Calculated properties

With PET-MAD-S 1.6 (machine-learned potential), we obtain for As2BGa [No. 115] (+2% biaxial strain in the (001) plane) a volume of 18.4 Å³/atom.
With PBE, we obtain for BrCu2I [No. 115] a volume of 26.1 Å³/atom.
Calculations on graphite (carbon) [No. 194] (-0.5% biaxial strain in the (0001) plane) with optB88-vdW yield a volume of 8.7 Å³/atom. Experiment gives unstrained C (P63/mmc) a volume of 8.82 Å³/atom (diffraction).
With optB88-vdW, we obtain for HgTe (mercury(II) telluride) [No. 216] a volume of 35.1 Å³/atom. Measurements on HgTe (F-43m) find a volume of 33.50 Å³/atom (diffraction).
Calculations on zinc-blende CdS [F-43m] (-2.25% biaxial strain in the (111) plane) with Stillinger-Weber (force field) yield a volume of 24.0 Å³/atom. Experiment gives unstrained CdS (F-43m) a volume of 24.81 Å³/atom (diffraction).
Calculations on rutile rhodium(IV) oxide (-1.5% biaxial strain in the (110) plane) with PBEsol yield a volume of 10.0 Å³/atom.
With LDA, we obtain for AlAsB2P2 [No. 119] (+1.5% uniaxial strain along [001]) a volume of 14.7 Å³/atom.
With PBE, we obtain for ZnPt [Pm-3m] a volume of 14.6 Å³/atom. In the lab, ZnPt (P4/mmm) shows a volume of 14.40 Å³/atom (diffraction).
With PBEsol, we obtain for γ-TiAl [P4/mmm] (+3% biaxial strain in the (001) plane) a volume of 16.1 Å³/atom.
Calculations on TlCl (thallium monochloride) [No. 225] with PBEsol yield a volume of 31.5 Å³/atom. Measurements on TlCl (Pm-3m) find a volume of 29.68 Å³/atom (diffraction).
Calculations on the Ti-Ta-W compound TiTaW2 [No. 99] with PBEsol yield a volume of 16.2 Å³/atom.
With PET-OMAD-S (machine-learned potential), we obtain for KMgH3 (potassium magnesium hydride) [No. 221] a volume of 12.6 Å³/atom. Experimentally, it has a volume of 13.04 Å³/atom (diffraction).
With r2SCAN, we obtain for NbMo3 [Cmmm] a volume of 16.2 Å³/atom.
With LDA, we obtain for cadmium zinc oxide (CdZnO2) [No. 115] a volume of 13.2 Å³/atom.
With r2SCAN, we obtain for rocksalt titanium(III) nitride [No. 225] (+2.4% uniaxial strain along [111]) a volume of 9.6 Å³/atom. In experiments on unstrained TiN (Fm-3m), the volume is 9.51 Å³/atom (diffraction).
With PBE, we obtain for wurtzite aluminium nitride [No. 186] (at 8 GPa) a volume of 10.2 Å³/atom. Experimentally, AlN (P63mc) at ambient pressure has a volume of 10.43 Å³/atom (diffraction).
With PBEsol, we obtain for Ti3Ru2Os [P-3m1] a volume of 14.2 Å³/atom.
Calculations on α-Sn [Fd-3m] (-0.8% uniaxial strain along [110]) with r2SCAN yield a volume of 35.3 Å³/atom. In the lab, unstrained Sn (Fd-3m) shows a volume of 34.19 Å³/atom (diffraction).
Calculations on WC-type niobium(III) nitride (-1% uniaxial strain along [11-20]) with PBEsol yield a volume of 10.6 Å³/atom. In the lab, unstrained NbN (P-6m2) shows a volume of 10.44 Å³/atom (diffraction).
Calculations on HfTi2CN2 [P3m1] with PBE yield a volume of 10.6 Å³/atom.
Calculations on strontium calcium magnesium antimonide (SrCaMg4Sb4) [No. 12] with AM05 yield a volume of 29.2 Å³/atom.
Calculations on BN (boron nitride) [No. 187] (at 6 GPa) with LDA yield a volume of 7.7 Å³/atom. When BN (F-43m) at ambient pressure is measured, the volume is 5.91 Å³/atom (diffraction).
With r2SCAN, we obtain for AgCu2Ge [Fm-3m] a volume of 14.2 Å³/atom.
With PBEsol, we obtain for cubic BAs [F-43m] (at 6 GPa) a volume of 13.1 Å³/atom. Measurements on BAs (F-43m) at ambient pressure find a volume of 13.63 Å³/atom (diffraction).